In2NiSn [P3m1] by PBE -> volume 22.9 Å³/atom
In4TeSe2S [P3m1] by PBE+D3(BJ) -> lattice constant a 4.072 Å, lattice constant c 16.64 Å, density 5.398 g/cm³, mean distance to the nearest neighbour 2.680 Å, shortest distance from S to its first shell of neighbours 2.587 Å, longest distance from S to its first shell of neighbours 2.587 Å
TaTiSi2 [R-3m], -3% biaxial strain in the (0001) plane by PBEsol -> lattice constant a 3.464 Å, lattice constant c 18.49 Å, density 7.389 g/cm³, mean distance to the nearest neighbour 2.513 Å, shortest distance from Ti to its first shell of neighbours 2.502 Å, longest distance from Ti to its first shell of neighbours 2.502 Å
In3AlB2N6 [Cm], external pressure of 10 GPa by SevenNet-l3i5 (machine-learned potential) -> volume 10.7 Å³/atom
LiScCoF6 [P42nm] by r²SCAN -> largest spin moment on one atom 2.770 μB
AgF [Pm-3m], +2% biaxial strain in the (001) plane by SCAN -> volume 13.3 Å³/atom; vs measured: unstrained AgF (Fm-3m): volume = 14.89 Å³/atom (diffraction)
CaO by r²SCAN -> density 3.349 g/cm³, mean distance to the nearest neighbour 2.405 Å, lattice constant a 4.809 Å, mean distance from the O site to its 6 nearest neighbours 2.405 Å; vs measured: density = 3.3 g/cm³ (298 K), a = 4.811 Å
B2 CuPd [Pm-3m] by PBE -> volume 13.7 Å³/atom; vs measured: volume = 13.34 Å³/atom (diffraction)
NaAgH2O2 [Pm] by PBE -> density of states within about 0.2 eV of the Fermi level 0.039 states/eV per atom
Cd3ZnTe2Se2 [Cmm2], -0.5% isotropic strain within the (010) plane by PBE0@PBE -> theoretical band gap 1.92 eV
β-Cu2P2O7, external pressure of 12 GPa by PBEsol+D3(BJ) -> theoretical band gap 0.00 eV
HgZnSe2 [R3m] by PET-OMat-S (machine-learned potential) -> lowest optical phonon at the zone centre (negative if imaginary) 33.59 cm⁻¹
GaAlNP [P3m1], -3% equibiaxial strain in (10-10), other strain components zero by PBEsol -> theoretical band gap 0.00 eV
Be2RuPt [P4/mmm] by PBEsol -> elastic Debye temperature 463.0 K
SiO2 [P6222], +2% biaxial strain in the (11-20) plane by HSE06 -> theoretical smallest direct gap 7.581 eV; vs measured: unstrained SiO2 (P42/mnm): optical gap = 8.75 eV (single crystal, 290 K, optical absorption threshold)
Ti2MnFe [P4/mmm] by PBE -> elastic constant C12 107.0 GPa, elastic constant C13 98.12 GPa, elastic constant C33 341.9 GPa, elastic constant C44 66.25 GPa, largest spin moment on one atom 0.745 μB, Poisson's ratio (Hill average) 0.299